{"compound": "anhydrous zinc sulfate", "space_group": "F-43m, no. 216", "method": "HSE06", "magnetic moment [μB per atom]": 0.0}
{"compound": "Zn8Ga15TiO32", "space_group": "R-3m, no. 166", "method": "r2SCANh", "calculated band gap [eV]": 0.9}
{"compound": "ZnCl2", "space_group": "I-42d", "system": "no spin", "method": "r2SCAN+rVV10", "formation energy [eV per atom]": -1.4, "expt.": "ZnCl2 (α, I-42d): formation enthalpy = -415.3 kJ/mol (298 K)"}
{"compound": "(1 0 3)-oriented ordered Mg0.5Zn0.5SnAs2 surface", "space_group": "I-4, no. 82", "method": "r²SCAN", "surface energy [J/m²]": 0.7}
{"compound": "SrNi4O8", "space_group": "R-3m, no. 166", "method": "HSE06", "calculated band gap [eV]": 1.7}
{"compound": "(1 0 0)-oriented BaNi2Cu3 surface", "space_group": "Cmcm, no. 63", "system": "no spin", "method": "RPBE", "work function [eV]": 2.6}
{"compound": "BZO", "space_group": "P6_3/mmc, no. 194", "method": "derived from HSE06, and from the study of doping limits (r2SCAN, against HSE06's band edges)", "span between the two doping limits [eV]": 3.50}
{"compound": "Ru15B24P", "space_group": "P3m1, no. 156", "method": "r²SCAN", "volume [Å³ per atom]": 9}
{"compound": "(1 0 1)-oriented tetragonal scheelite bismuth orthovanadate surface", "method": "r²SCAN", "ionization energy [eV]": 6.3}
{"compound": "Pb3As2", "space_group": "R-3m, no. 166", "method": "r2SCAN+rVV10", "magnetic moment [μB per atom]": 0.0}
{"compound": "(1 1 1)-oriented Sr2RuTaO6 surface", "space_group": "C2/m, no. 12", "method": "r²SCAN", "work function [eV]": 4.2}
{"compound": "Rh2CrSn", "space_group": "I4/mmm, no. 139", "system": "neutral missing Cr atom", "method": "r²SCAN", "change of the net moment by a vacancy [μB]": 3.05}
{"compound": "PrMg3Ru", "space_group": "P2_1/m, no. 11", "system": "no spin", "method": "r²SCAN", "formation energy [eV per atom]": -0.1}
{"compound": "(11-20)-oriented LaPd2Ga3 surface", "space_group": "P6/mmm, no. 191", "method": "GGA-PBEsol", "surface energy [J/m²]": 1.2}
{"compound": "FeAl15Ge16O48", "space_group": "P312", "method": "r²SCAN", "remark": "the magnetic order is undecided", "magnetic moment [μB per atom]": 0.1}
{"compound": "(0 1 0)-oriented MgTi4N5 surface", "space_group": "Immm, no. 71", "method": "r²SCAN", "adsorption energy of whole CH4 in r2SCAN [eV]": -0.09}
{"compound": "ReIr", "space_group": "P-6m2, no. 187", "method": "r²SCAN", "calculated band gap [eV]": 0.0}
{"compound": "(3 1 1)-oriented SrLa2O4 surface", "space_group": "Fd-3m, no. 227", "method": "r²SCAN", "remark": "perhaps lowered by a distortion", "surface energy [J/m²]": 0.9}
{"compound": "(1 1 -2)-oriented CeHf3O8 surface", "space_group": "P-1, no. 2", "method": "r²SCAN", "ionization energy [eV]": 6.9}
{"compound": "(1 1 0)-oriented ordered Cd0.2Zn0.8Te0.8Se0.2 surface", "space_group": "Imm2, no. 44", "method": "r2SCAN+rVV10", "surface energy [J/m²]": 0.6}
{"compound": "Nd3GeTe2", "space_group": "Fddd, no. 70", "method": "r2SCAN+rVV10", "density [g/cm³]": 6.86, "energy above competing phases [meV/atom]": -24, "states at Fermi level [per eV per atom]": 0.35}
{"compound": "Li12Fe4SbO3(HPO4)3(PO4)4(OH)", "space_group": "P1, no. 1", "method": "r2SCAN+U", "density [g/cm³]": 3.28, "energy above competing phases [meV/atom]": 69}
{"compound": "(1 0 0)-oriented Nb4ZnSi surface", "space_group": "P4/mcc, no. 124", "method": "the study of adsorption in BEEF-vdW (on RPBE's structures)", "spread of the adsorption energy of H over BEEF-vdW's ensemble [eV]": 0.06}
{"compound": "(21-34)-oriented Sc3GaO6 surface", "space_group": "R-3, no. 148", "method": "band alignment in G0W0 (on r2SCAN's bands)", "ionisation energy by G0W0 [eV]": 7.61, "electron affinity by G0W0 at the most stable face [eV]": 0.47}
{"compound": "MnAs2O6", "space_group": "P-31m, no. 162", "method": "HSE06", "calculated least direct gap [eV]": 3.76}
{"compound": "MgFeGaO4", "space_group": "Imma, no. 74", "method": "r²SCAN", "largest atomic moment [μB]": 3.95, "magnetisation [T]": 0.00, "lead of parallel spins over the best other order [meV per magnetic atom]": -16}
{"compound": "(0 1 3)-oriented BaAu2Ga2 surface", "space_group": "Pnma, no. 62", "method": "r²SCAN", "work function [eV]": 3.2}
{"compound": "PtSn11O24", "space_group": "Pmmm, no. 47", "method": "r²SCAN", "magnetic moment [μB per atom]": 0.0}
{"compound": "(1 1 1)-oriented scandium digermanide surface", "space_group": "Cmcm, no. 63", "method": "r²SCAN", "remark": "on (111), N next to Ge and Sc, H to Ge", "energy of NH3's fragments side by side in r2SCAN [eV]": -0.40}
{"compound": "(0001)-oriented KInBr3 surface", "space_group": "P-3, no. 147", "method": "r2SCAN+rVV10", "surface energy [J/m²]": 0.1}
{"compound": "C49 titanium disilicide", "method": "GGA-PBEsol", "shear modulus [GPa]": 116, "Young's modulus [GPa]": 273, "expt.": "TiSi2 (C49, Cmcm): Young's modulus = 142 GPa (film, wafer curvature); TiSi2 (Fddd): shear modulus = 116.9 GPa (single crystal, Hill average of Nakamura's measured elastic constants)"}
{"compound": "Nb3AlN", "space_group": "Cmcm, no. 63", "method": "r²SCAN", "calculated band gap [eV]": 0.0}